crystal & space group & case & functional & remark & result & measured \\
\hline
hexagonal PtTi3N2 & P63/mmc, No. 194 & - & r2SCAN+DMFT at 600 K with no U on the anions & - & DMFT optical conductivity integrated up to 0.5 eV, normalized to the band-structure value 94 %; DMFT-calculated visible light transmission (VLT) through a 10 nm layer 27 %; solar absorptivity of the planar metal surface from dynamical mean-field theory 38 %; optical absorption coefficient α at λ = 633 nm (DMFT) 68.5 per μm; reflectivity at 633 nm (DMFT) 58 %; paramagnetic gap from the DMFT optics calculation 0.0 eV & - \\
Sr3Fe3TaSi2O14 & P321 & - & HSE06, on the structure from r2SCAN+U, of the electrons alone, at long wavelengths & - & birefringence δ 0.078; refractive index 1.869 & - \\
orthorhombic WFeB & Pnma, No. 62 & (1 0 3) surface & DFT-r2SCAN & - & specific surface energy 3.34 J/m^2 & - \\
tetragonal Hf4CN & I41md, No. 109 & (1 1 0) surface & DFT-r2SCAN & - & specific surface energy 2.56 J/m^2 & - \\
monoclinic MnTiO4 & P21/c, No. 14 & - & r2SCAN+U & - & formation enthalpy -2.55 eV/atom & - \\
orthorhombic La3Ni4Ge4 & Immm, No. 71 & - & DFT-r2SCAN & - & calculated density 7.36 g/cm³; E_hull (compound itself excluded from the hull) -3 meV/atom; cohesive energy 4.91 eV/atom; total DOS at the Fermi energy 0.76 per eV per atom & - \\
Y2Fe12Co5 & R-3m & (11-23) surface & DFT-r2SCAN & - & specific surface energy 2.14 J/m^2 & - \\
tetragonal Ag2HgSiSe4 & I-42m, No. 121 & - & DFT-r2SCAN & - & average volume per atom 25.9 Å^3/atom & - \\
rhombohedral ordered ZnSe0.25S0.75 & R3m, No. 160 & - & an optimally tuned hybrid with spin-orbit coupling & - & theoretical bandgap energy 3.28 eV & - \\
Dy2O2(CO3) & Cmcm & - & DFT-HSE06 & - & calculated density 7.17 g/cm³; E_hull (compound itself excluded from the hull) -13 meV/atom & - \\
Ti4AlC2 & Cmcm & - & DFT-r2SCAN & - & fraction of the positive contribution to thermal expansion canceled by modes with negative Grüneisen parameters at 300 K (r2SCAN) 0.00 %; direction-averaged CLTE at 300 K (full QHA with r2SCAN) 6.7 10⁻⁶/K & - \\
orthorhombic Mg2OS & Pmmn, No. 59 & - & r2SCAN with the gap of HSE06, with independent particles & - & largest principal refractive index in the long-wavelength limit 2.06; Wemple–DiDomenico oscillator energy 8.3 eV & - \\
stannite Cu2ZnSiTe4 & I-42m, No. 121 & - & HSEsol & - & theoretical smallest direct gap 1.18 eV; calculated density 5.85 g/cm³; E_hull (compound itself excluded from the hull) -8 meV/atom & band gap 1.47 eV (tetragonal), density 5.77 g/cm³ (stannite, 300 K, X-ray) \\
zircon-type calcium chromate & - & - & r2SCAN+U & without LO-TO splitting & top zone-centre optical mode 944 cm^-1 & - \\
tetragonal SrCaMnO4 & I4mm, No. 107 & - & r2SCAN+U with independent particles and r2SCAN+U's gap & - & polarization-dependent absorption edge shift 0.63 eV; ion-clamped dielectric constant within the independent-particle approximation (IPA) 5.66; absorption coefficient at 589 nm 5.00 per μm; photovoltaic efficiency limit for an absorber thickness of 50 nm 11.0 % & - \\
orthorhombic Pd4Au3 & Immm, No. 71 & - & r2SCAN, with independent particles & - & film extinction coefficient at 365 nm 2.58; optical constant n of the film at a wavelength of 365 nm 1.78 & - \\
Ga2TeS2 & I41md & - & r2SCANh & - & theoretical bandgap energy 3.09 eV & - \\
monoclinic Ag2ZnSiO4 & Pc, No. 7 & - & DFT-HSE06 & - & average volume per atom 13.2 Å^3/atom & volume 12.98 Å³/atom (diffraction) \\
beta-sodium gallate & - & - & r2SCAN+rVV10 & - & largest eigenvalue of κ_lat (r2SCAN, phonon BTE, T = 300 K) 10.89 W/(m·K) & - \\
tetragonal Nb5Sb4 & I4/m, No. 87 & - & r2SCAN, for the best-conducting or the mean polarisation & above a zero of ε1 at 0.39 eV that is too damped to count & lowest plasmon energy for the most conductive or the average polarisation 18.64 eV & - \\
forsterite (magnesium orthosilicate) & - & - & DFT-HSE06 & - & theoretical smallest direct gap 6.70 eV; calculated density 3.23 g/cm³; E_hull (compound itself excluded from the hull) -31 meV/atom & band gap 8.7 eV (forsterite, 300 K, normal-incidence specular reflectance), density 3.21 g/cm³ (orthorhombic, 298 K) \\
tetragonal Sc2FeCo5B2 & P4/mbm, No. 127 & - & DFT-r2SCAN & - & magnetic moment 0.49 μ_B/atom & - \\
MnCrTi(PO4)3 & R3c & - & Boltzmann equation in r2SCAN+U & without scattering by spins & r2SCAN+U anisotropy ratio (max/min) of the lattice thermal conductivity at 300 K 1.15; smallest principal value of the r2SCAN+U lattice thermal conductivity tensor at 300 K 2.74 W/(m·K); κl,avg (300 K, phonon BTE, r2SCAN+U) 3.01 W/(m·K) & - \\
monoclinic ordered Sc2Se0.5S2.5 & C2/m, No. 12 & - & Boltzmann equation in r2SCAN+rVV10 & - & relative coherence contribution to the lattice thermal conductivity at 300 K (dispersion-corrected r2SCAN) 3.45 %; highest-to-lowest directional ratio of lattice thermal conductivity κl at 300 K obtained by solving the BTE with r2SCAN force constants 3.06; lattice thermal conductivity along the least conductive direction at 300 K (BTE, r2SCAN) 2.92 W/(m·K); mean relative phonon linewidth at 300 K (dispersion-corrected r2SCAN) 1.3 %; κl,avg (300 K, phonon BTE, r2SCAN) 5.61 W/(m·K) & - \\
tetragonal ordered Mg0.25Zn0.75Se & I-42m, No. 121 & bands: hse06, direction: fastest, kelvin: 300, field: 20, length: 50, mass: 0.155, screening: 0.063 & ensemble Monte Carlo (on r2SCAN's valleys corrected by HSE06, with an input set by hand) & with an input chosen by hand & average electron velocity over the first 50 nm at 20 kV/cm 0.73 10⁷ cm/s; electron mobility parallel to the electric field (Monte Carlo) 510 cm²/Vs & - \\
tetragonal SrCdF4 & I41/a, No. 88 & (1 1 2) surface & DFT-r2SCAN & - & E_vac − E_VBM 8.10 eV & - \\
orthorhombic HfTa2C3 & Immm, No. 71 & - & the Boltzmann equation for a metal (r2SCAN, scaled by Ziman's formula, with PBEsol's spin-orbit correction) & - & electrical resistivity due to phonon scattering at 77 K in the Ziman approximation, using r2SCAN with any correction for spin-orbit interaction 2.71 μΩ·cm & - \\
Ti3NbIr2 & P4mm & - & DFT-r2SCAN & - & modulus of elasticity in shear 89 GPa; Young's modulus E 234 GPa & - \\
Pb2AsI & R-3m & - & r2SCAN+rVV10 & - & magnetic moment 0.00 μ_B/atom & - \\
RhCu2Ga7 & P4/mnc & - & r2SCAN, for the best-conducting or the mean polarisation & above a zero of ε1 at 1.90 eV that is too damped to count & lowest plasmon energy for the most conductive or the average polarisation 14.83 eV & - \\
tetragonal ScV2Al4 & I4/mmm, No. 139 & (1 0 3) surface & DFT-PBEsol & - & work function 3.99 eV & - \\
monoclinic K2NaTlO3 & P21/c, No. 14 & - & G₀W₀@r2SCAN & - & theoretical minimum direct gap minus fundamental gap from G0W0, excluding exciton binding 0.00 eV & - \\